DFT results

We ran PET-OMat-S (machine-learned potential) on Ni2InAs (Pmn21) and found that its lowest zone-centre optic mode frequency (negative when imaginary) is 85.11 1/cm.
When ordered In0.5Ga0.5N (P3m1, no. 156) (-1.2% biaxial strain in the (0001) plane) is calculated with DFT-PBEsol, the out-of-plane strain ε_⊥ for the (0001) orientation is 0.724 %.
When Al2NP (P3m1) (-0.5% biaxial strain in the (0001) plane) is calculated with DFT (LDA), the strain energy per atom is 0.508 meV per atom and the average in-plane normal stress (+ tensile, − compressive) is -1.161 GPa.
We ran SevenNet-l3i5 (machine-learned potential) on Mo1 Re1 S8 W2 (P3m1, no. 156) (remark: doubtful: it includes the strain energy of another functional's geometry) and found that its formation energy is -0.69 eV/atom.
When Li3In (Fm-3m) is calculated with DFT-r2SCAN, the electronic density of states near the Fermi level (within about 0.2 eV) is 0.379 states/eV per atom, the average electron speed at the Fermi level is 8.962 10⁵ m/s, the G_VRH is 15.26 GPa, the isotropic Young's modulus in the Voigt–Reuss–Hill (VRH) scheme is 38.14 GPa, the C11 is 33.51 GPa and the C12 is 21.36 GPa.
We ran DFT (LDA) on AgCuAl (I4mm) (at 16 GPa) and found that its mean atomic volume is 12.6 Å³ per atom.
When Ge1 S1 Th1 (I4/mmm, no. 139) is calculated with PET-MAD-S 1.6 (machine-learned potential), the formation energy is -1.63 eV/atom.
We ran PBE+SOC on a sheet of TaMoS4 (-0.5% uniaxial strain in its plane, at right angles to a shortest lattice vector) and found that its E_vac − E_F is 5.94 eV.
Experimentally, unstrained Na1 Nb1 Se2 (P63/mmc) has a = 3.476, c = 15.366 Å (diffraction). We ran DFT-PBEsol on Na1 Nb1 Se2 (P6_3/mmc, no. 194) (-1.2% biaxial strain in the (0001) plane) and found that its lattice parameter a is 3.474 Å, its c-axis lattice parameter is 15.01 Å, its calculated density is 5.796 g/cc, its mean NN distance is 2.674 Å, its shortest Nb–X distance (X in the first shell) is 2.597 Å and its d_max from Nb to its first coordination shell is 2.597 Å.
We ran PET-OMat-S (machine-learned potential) on Mn1 Si2 W1 (Amm2, no. 38) and found that its B_0 is 199 GPa.
We ran MACE-MPA-0 (machine-learned potential) on gallium tantalate (C2, no. 5) and found that its mean atomic volume is 16.7 Å³ per atom.
When ordered In0.2Ga0.2Al0.6As (R3m, no. 160) (+0.75% biaxial strain in the (0001) plane) is calculated with DFT-PBE, the out-of-plane strain ε_⊥ for the (0001) orientation is -0.363 %.
When hcp cobalt (+2% biaxial strain in the (0001) plane, other dimensions held) is calculated with DFT-PBE (remark: doubtful), the average electron speed at the Fermi level is 3.385 10⁵ m/s.
When NaLiS2 (P63/mmc) is calculated with DFT (LDA), the mean atomic volume is 18.1 Å³ per atom.
In experiments on Ga0.25Al0.75N (alloy, wurtzite, P63mc), the band gap is 5.25 eV (film, 300 K, deep-UV photoluminescence). When ordered Ga0.25Al0.75N (P-43m, no. 215) (+2% biaxial strain in the (001) plane) is calculated with HSE06@PBE, the calculated smallest valence-to-conduction band gap at the same k-point is 4.364 eV.
When stishovite (SiO2) (P42/mnm) is calculated with DFT (LDA) (remark: doubtful: it includes the strain energy of another functional's geometry), the relative energy E_rel (reference: P6222 structure) is -5.67 meV per atom.
We ran HSE06@PBE on MgZnGe2O6 (R3) and found that its calculated electronic band gap is 4.82 eV.
We ran HSE06@PBE on a sheet of MoWTe4 (-0.75% biaxial strain in its plane) and found that its calculated electronic band gap is 1.68 eV.
When ordered Si0.5Ge0.25Sn0.25 (P3m1, no. 156) (+2% biaxial strain in the (0001) plane) is calculated with SevenNet-0 (machine-learned potential), the lowest zone-centre optic mode frequency (negative when imaginary) is 63.18 1/cm.
We ran DFT-PBE on Mg1 O6 Pb1 Zr2 (Pmm2, no. 25) and found that its electron band mass is 0.55 m_e.
When Hf2 K1 La1 Se6 (P4/mmm, no. 123) is calculated with MACE-MPA-0 (machine-learned potential) (remark: without LO-TO splitting), the highest Γ-point phonon frequency is 234 1/cm.
We ran DFT-PBEsol on C1 N1 V2 (P-3m1, no. 164) (no spin) and found that its lattice parameter a is 2.774 Å, its c-axis lattice parameter is 10.49 Å, its calculated density is 6.076 g/cc and its mean NN distance is 2.067 Å.
When D019 Ti3Ga (-0.75% uniaxial strain along [11-20]) is calculated with DFT-r2SCAN (remark: without LO-TO splitting), the highest Γ-point phonon frequency is 298 1/cm.
We ran optB88-vdW on Au1 Li1 O1 (Fddd, no. 70) (remark: doubtful: it relaxed to a cell whose proportions differ from the given one's by over 8%) and found that its electron band mass is 1.07 m_e.